According to r²SCAN+SOC, BaLa2Ti3O10 in Cmcm has a bandgap (r2SCAN, SOC included) of 2.53 eV. Experimentally, BaLa2Ti3O10 (C222) has a band gap of 3.33 eV (powder, diffuse reflectance).
According to r²SCAN+rVV10, Cs2KSr2Cl7 in I4/mmm has a NN Sr–Cl separation of 2.80 angstrom, a NN Cs–Cl separation of 3.36 angstrom and a NN K–Cl separation of 3.84 angstrom.
According to r²SCAN, SrAuF6 in C2/m has an electron effective mass m* along a direction tilted 3° from the reciprocal axis a* of 1.3 m0, an electron effective mass m_e* at 3° from c of 2.2 m0 and a b-axis electron effective mass of 4.8 m0.
At the r²SCAN level, NaZn3(H2AsO4)(AsO4)2 in C2/c shows a rate of change of the band gap with pressure of 34.5 meV/GPa, a calculated derivative of the band gap with respect to ln V of -3.80 eV, a calculated change in the smallest direct energy gap per unit volumetric strain of -3.87 eV and a bulk modulus of 110 GPa.
At the r²SCAN level, Ti5Ni4In in P4/m (remark: metallic, and in good metals electrons carry most of the heat) shows a bulk modulus divided by modulus of rigidity of 3.02, a longitudinal elastic wave velocity (v_l) of 5.75 km s⁻¹, a transverse speed of sound of 2.75 km s⁻¹, a Debye sound velocity v_D of 3.10 km s⁻¹, a Θ_D of 378 K and a κ_L,min of 1.1 W m-1 K-1.
According to r²SCAN+rVV10, Ca4SnSe5 in C2/m has a conduction-band effective mass of 0.45 m0.
At the r²SCAN level, ScMg3Ag2 in P63/mmc shows an interband contribution to ε_2 at 3 eV of 9.8 and an interband contribution to ε_2 at 5 eV of 3.4.
At the r²SCAN level, CaPd5Ga7 in Imm2 shows a number of 4d electrons per palladium atom in filled states of 9.3, a centroid of the occupied Pd 4d PDOS (E_F = 0) of -3.53 eV, a number of 4s electrons per gallium atom in filled states of 1.1, a centroid of the occupied Ga 4s PDOS (E_F = 0) of -6.48 eV, a number of 4p electrons per gallium atom in filled states of 2.1 and a centroid of the occupied Ga 4p PDOS (E_F = 0) of -3.60 eV.
At the r²SCAN level, Mg2Zn3Sn in P63/mmc shows a perceptual lightness L* of 87, an a* value of 2, a CIELAB b* (+ yellow, − blue) of -2 and a chroma C* of 3.
According to r²SCAN, NiPt3Ge2 in Ibam has a NN Pt–Ge separation of 2.40 angstrom and a NN Ni–Ge separation of 2.41 angstrom.
At the r²SCAN level, Ba2Pd6AuP in C2/m shows a Bader partial charge averaged over Ba sites of 1.33 e, a Bader partial charge averaged over Pd sites of -0.34 e, a Bader partial charge averaged over Au sites of -0.61 e and a Bader partial charge averaged over P sites of -0.03 e.
According to r²SCAN, Sr2AlSi2 in C2/m has a shortest Si–Si bond length of 2.34 angstrom, a NN Al–Si separation of 2.49 angstrom and a NN Sr–Si separation of 3.15 angstrom.
According to r²SCAN, KB3SeO7 in P21/c has a NN B–O separation of 1.35 angstrom, a NN Se–O separation of 1.63 angstrom and a NN K–O separation of 2.67 angstrom.
According to r²SCAN+rVV10, Cs2RuBr6 in Fm-3m has a conduction-band effective mass of 2.70 m0.
At the r²SCAN level, PuAl2 in Fd-3m shows a shortest Al–Al bond length of 2.77 angstrom and a NN Pu–Al separation of 3.25 angstrom.
According to r²SCAN, Hf5NbC5 in C2/m has an E_f of -0.92 eV per atom.
At the r²SCAN level, Np2N2Se in P-3m1 shows a separation of the two highest valence bands in the VBM spin channel of 0.29 eV.
At the r²SCAN level, the 119Sn Mössbauer spectrum of Y2Ni4InSn3 in P-4m2 shows a site-averaged isomer shift δ_IS (CaSnO3 or SnO2 reference) of 1.61 mm/s.
At the r²SCAN level, Sc3PdGa3Ge2 in P-62m shows a compression modulus of 102 GPa.
At the r²SCAN level, Na2GeOsO6 in P1 shows a magnetic moment per atom of 0.00 μB/atom.
According to r²SCAN, ThNbN3 in Cmcm has a compression modulus of 175 GPa.
At the r²SCAN shifted to the HSE06 gap level, K4HgNp3O12 in Im-3m shows a RI (long-wavelength limit) of 2.16, a high-frequency relative permittivity of 4.68, a RI at 589 nm of 2.27, a photon energy hν at the 1 per micron onset of direct absorption of 3.23 eV, a calculated absorption onset energy minus bandgap of 0.56 eV and a photon energy hν at the 10 per micron onset of direct absorption of 3.66 eV.
At the r²SCAN level, AcAlIO6 in P312 shows an average Bader volume of Al of 3.2 Å3, an average Bader volume of Ac of 22.7 Å3, an average Bader volume of I of 11.0 Å3 and an average Bader volume of O of 14.9 Å3.
At the r²SCAN level, LaNiSb2 in P4/nmm shows a number of 5d electrons per lanthanum atom in filled states of 2.2, a centroid of the occupied La 5d PDOS (E_F = 0) of -2.57 eV, a number of 4f electrons per lanthanum atom in filled states of 0.2, a centroid of the occupied La 4f PDOS (E_F = 0) of -1.66 eV, a number of 3d electrons per nickel atom in filled states of 9.0 and a centroid of the occupied Ni 3d PDOS (E_F = 0) of -1.70 eV.
According to r²SCAN+rVV10, K3Sm2DyS6 in C2/m has a b-axis electron effective mass of 0.50 m0, a m_e* along a of 0.50 m0 and an effective electron mass along c* of 0.72 m0.
According to r²SCAN, Zr6FeGa2 in P-62m has a cell volume per atom of 19.9 Å^3/atom.
According to r²SCAN, K2Ni2USe4 in P-1 has a Bader partial charge averaged over K sites of 0.80 e, a Bader partial charge averaged over Ni sites of 0.35 e, a Bader partial charge averaged over U sites of 1.89 e and a Bader partial charge averaged over Se sites of -1.05 e.
According to r²SCAN, NiGaGe in F-43m has an unscreened free-carrier plasma energy ħω_p of 7.38 eV, an energy of the lowest plasmon mode of 16.73 eV, a solar absorptance of an opaque sample of 35 %, a daylight transmittance of a 10 nm film of 26 % and a mean imaginary part of the interband dielectric function from 800 to 2500 nm of 14.
According to r²SCAN+SOC, NaBC4N4 in Fd-3m has a spin splitting ΔE_VB of 0.00 meV, a coefficient α of the SOC-induced valence-band spin splitting of 0.00 eV Å, a spin-orbit split-off energy of the conduction band of 0.010 eV, an energy separation of the spin-split conduction bands of 0.00 meV and a conduction-band spin-splitting coefficient α of 0.00 eV Å.
At the r²SCAN level, tetragonal CsN3 in I4/mcm shows a shortest N–N bond length of 1.18 angstrom and a NN Cs–N separation of 3.29 angstrom.
According to r²SCAN+rVV10 shifted to the HSE06 gap, Sc2Te5O13 in P-1 has a photon energy hν at the 1 per micron onset of direct absorption of 4.26 eV, a calculated absorption onset energy minus bandgap of 0.17 eV, a photon energy hν at the 10 per micron onset of direct absorption of 4.61 eV, a direct optical absorption coefficient α at λ = 589 nm of 0.00 per μm and an ideal solar cell efficiency for a 0.5 μm thick absorber with direct absorption only of 0.0 %.
At the r²SCAN shifted to the HSE06 gap level, LaAlWO6 in P312 shows a RI (long-wavelength limit) of 2.03, a high-frequency relative permittivity of 4.14, a RI at 589 nm of 2.08, a Δn(λ → ∞) of 0.010, an optical anisotropy Δn (589 nm) of 0.008 and an Abbe coefficient of 29.